mercury zinc selenide HgZn3Se4 [No. 8], using the HgZn3S4 cell parameters; PBE (remark: doubtful: the cells may differ in a second way, such as a distortion that only some of them made, so their differences needn't come from the stated change); hole effective mass (harmonic mean over directions): 0.586 m0
magnesium zinc oxide MgZnO2 [No. 115], +2.4% biaxial (100) strain at constant perpendicular cell length; PBE (remark: without LO-TO splitting); highest-frequency Γ mode without LO–TO splitting: 486 cm^-1
MnCoNi6 intermetallic [No. 123]; MEAM (force field); elastic stiffness constant C44: 111.2 GPa
Li2HgGeO4 [C2221], +3% uniaxial strain along [010], other dimensions held; PBE; E(ε) − E(0): 3.990 meV per atom; uniaxial stress (tension positive): 3.160 GPa
MgW intermetallic [No. 65]; PBEsol; lowest zone-centre optic mode frequency (negative when imaginary): 112.9 cm^-1
Zr2Ti3 intermetallic [No. 166]; PET-OMat-S (machine-learned potential); E_f: 0.14 eV atom⁻¹
Sc2Ge2Te5 [P-3m1]; r2SCAN+rVV10; V/N: 28.6 Å^3/atom
AgCu3Ni2Sn2 [Amm2]; PBE; V/N: 14.8 Å^3/atom
AlB5N6 [No. 38], at a pressure of 4.5 GPa; PBE+D3(BJ); a: 6.060 Å; cell parameter along the b axis: 2.576 Å; unit-cell edge length c: 13.70 Å; crystal density: 2.564 g/cm^3; mean distance to the closest neighbouring atom: 1.468 Å; shortest N nearest-neighbour distance: 1.371 Å
lithium cobalt manganese oxide Li2CoMn3O8 [No. 166], ε_[11-20] = +1%, uniaxial; MACE-MPA-0 (machine-learned potential); E(ε) − E(0): 0.034 meV per atom; uniaxial stress (tension positive): 0.749 GPa
KScTi2O6 [P4/mmm]; r2SCAN; V/N: 11.3 Å^3/atom
Pd5Al3 [Pbam]; PBEsol; a: 5.358 Å; cell parameter along the b axis: 10.50 Å; unit-cell edge length c: 4.015 Å; crystal density: 9.016 g/cm^3; mean distance to the closest neighbouring atom: 2.546 Å; shortest Pd nearest-neighbour distance: 2.506 Å; vs observed: a = 5.35, b = 10.41, c = 4.03 Å (diffraction, on the paper's own axes), density = 9.073 g/cm³ (X-ray)
Hf2SnSiO8 [I-4m2], +4.5% biaxial strain in the (100) plane; PBEsol; V/N: 12.6 Å^3/atom
HfWO5 [Pm], +0.75% uniaxial strain along [100]; PBE; E(ε) − E(0): 0.272 meV per atom; uniaxial stress (tension positive): 0.987 GPa
gamma-TiCu [P4/nmm], -0.75% uniaxial strain along [110]; PBEsol; DOS near E_F (about ±0.2 eV): 0.598 states/eV per atom; ⟨v_F⟩: 3.962 10⁵ m/s; E(ε) − E(0): 0.597 meV per atom
delta′-niobium mononitride [No. 194], biaxially strained by +1.6% in the (0001) plane; MACE-MPA-0 (machine-learned potential); E(ε) − E(0): 9.191 meV per atom; direction-averaged in-plane stress σ_ip (positive for tension): 8.415 GPa